CuCd2GaSe4 in Pmn21, no. 31 by r2SCAN => absorption edge at α = 10 μm⁻¹ 2.211 eV, reflectance R at λ = 589 nm 26.38 %, refractive index n (λ = 589 nm) 3.067, refractive index n (λ = 193 nm) 2.117, extinction coefficient at 193 nm 1.775
Pt5S8Se2 in P-3m1, +3% uniaxial strain along [1-100] by HSE06+D3 => calculated minimum direct band gap 1.347 eV, E_strain 8.812 meV/atom, applied uniaxial stress (σ > 0 for tension) 5.092 GPa
Ca3PdGa3Ge2 in P-62m, no. 189, biaxially strained by +1% in the (0001) plane by r2SCAN => mean density of states in a window of roughly ±0.2 eV centred on EF 0.300 states/eV per atom, E_strain 1.279 meV/atom, direction-averaged in-plane stress σip (positive for tension) 1.184 GPa
CrTa4NbB6 in P2/m, on the lattice of CrTa4NbC6 by LDA => mean density of states in a window of roughly ±0.4 eV centred on EF 0.279 states/eV per atom
Ca2NbO4 in I4/mmm, no. 139 by BEEF-vdW => V/N 13.9 Å³ per atom
TaRuCu4 in F-43m by PBEsol => bulk modulus B 226 GPa
K3AlF6 (tripotassium hexafluoroaluminate) in I4/m, no. 87, constrained to the Rb3AlF6 lattice by GW (G₀W₀@HSE06) => calculated minimum direct band gap 10.60 eV
Pd5AuSn3 in P63/mcm, no. 193, pressurized to 2.5 GPa by r2SCAN => unit-cell edge length a 7.917 Å, length of lattice vector c 5.595 Å, ρ_calc 11.87 g cm⁻³, average nearest-neighbor distance 2.678 Å, d_min(Pd–first shell) 2.622 Å, first-shell Pd bond distance (max.) 3.104 Å
YScTe4 in C2/c, no. 15 by r2SCAN => calculated energy band gap 0.00 eV
RuCoCu2Al6 in P3m1 by r2SCAN => unit-cell edge length a 4.094 Å, length of lattice vector c 9.986 Å, ρ_calc 5.143 g cm⁻³, average nearest-neighbor distance 2.435 Å
TmMn2Ge2 in I4/mmm, -1.5% biaxial strain in the (110) plane by SevenNet-0 (machine-learned potential) => V/N 16.3 Å³ per atom
GeMn2F6 in P-31m by MACE-MPA-0 (machine-learned potential) => bulk modulus B 77 GPa
BiAlPAs in Pmm2, no. 25 by MACE-MPA-0 (machine-learned potential) (remark: without LO-TO splitting) => highest optical phonon frequency at Γ 331 cm^-1
Sc2LiAgTe4 in Ima2 by r2SCAN => harmonic mean of the directional hole effective masses 0.465 mₑ
BaIn2O4 in R-3m by LDA => calculated minimum direct band gap 1.285 eV; vs experiment: BaIn2O4 (monoclinic, P21/c): band gap = 2.8 eV (powder, diffuse reflectance)
Pt2Ir3Al5 in P4/mmm, no. 123 by PBEsol => V/N 13.8 Å³ per atom
COS (carbonyl sulphide) in R3m, no. 160, pressurized to 2 GPa by LDA => V/N 15.8 Å³ per atom
Pd5Ag2Cu2Sn3 in Imm2, no. 44, +2.4% [001] uniaxial strain by r2SCAN => mean density of states in a window of roughly ±0.4 eV centred on EF 0.353 states/eV per atom, E_strain 1.137 meV/atom, applied uniaxial stress (σ > 0 for tension) 1.031 GPa
ordered AgAlSTe0.5Se0.5 in P1, no. 1, ordered P1 structure with 67% unlike-atom pairs by PET-OMat-S (machine-learned potential) => V/N 24.7 Å³ per atom
C4H10N2O4 in Pccn, +2% biaxial strain in the (010) plane, other dimensions held by MS0 => calculated energy band gap 5.76 eV
Al2Se5 in C2/m, at 3 GPa by r2SCAN+D3(BJ) => calculated minimum direct band gap 1.835 eV
C18H12F4 in P-1, no. 2, +2% uniaxial deformation along [010], cell otherwise fixed by non-SCC DFTB+LJ (tight binding) (remark: doubtful) => harmonic mean of the directional hole effective masses 3.615 mₑ
PbOsF6 in R-3, no. 148 by WC => calculated energy band gap 0.00 eV
LiCd2GaS4 in I-4, no. 82 by HSE06 => V/N 22.6 Å³ per atom
HfAgSi2 in P4/nmm, no. 129 by HSE06 => elastic stiffness coefficient c33 178.8 GPa, elastic stiffness coefficient c44 82.12 GPa, νH 0.254, polycrystalline P-wave velocity 5.201 km s⁻¹, S-wave velocity of the polycrystalline material 2.986 km s⁻¹, Debye temperature ΘD from the average sound velocity 386.5 K
NaAlSiSe4 in I-4, on the lattice of NaAlSiS4 by HSE06 => average nearest-neighbor distance 2.336 Å, ⟨dNN⟩ (Se site, 2-fold coordination) 2.303 Å
ThBi in Pm-3m by PET-MAD-S 1.6 (machine-learned potential) => polycrystalline P-wave velocity 2.682 km s⁻¹, S-wave velocity of the polycrystalline material 1.078 km s⁻¹, Debye temperature ΘD from the average sound velocity 116.2 K
TaNbCN in C2, no. 5 by SevenNet-l3i5 (machine-learned potential) => G_VRH 108.1 GPa, Young's modulus (Voigt–Reuss–Hill average) 288.6 GPa, max. Γ phonon freq. (computed cell) 698.2 cm^-1, ΔE vs. C2/m order -2.032 meV/atom, νH 0.335, polycrystalline P-wave velocity 6.268 km s⁻¹
ordered MgMo0.75W0.25N2 in Imm2, no. 44, biaxially strained by -3% in the (001) plane by evGW0@r2SCAN => calculated minimum direct band gap 2.000 eV
LiScRhSb in F-43m, no. 216 by r2SCAN+SOC => electron effective mass 0.49 mₑ
ordered Na0.5Li0.5ScS2 in P3m1, no. 156 by PBEsol => harmonic mean of the directional hole effective masses 0.494 mₑ
SrPtCuGa2 in P4/nmm, no. 129, biaxially strained by +0.5% in the (001) plane by PET-MAD-S 1.6 (machine-learned potential) => V/N 19.5 Å³ per atom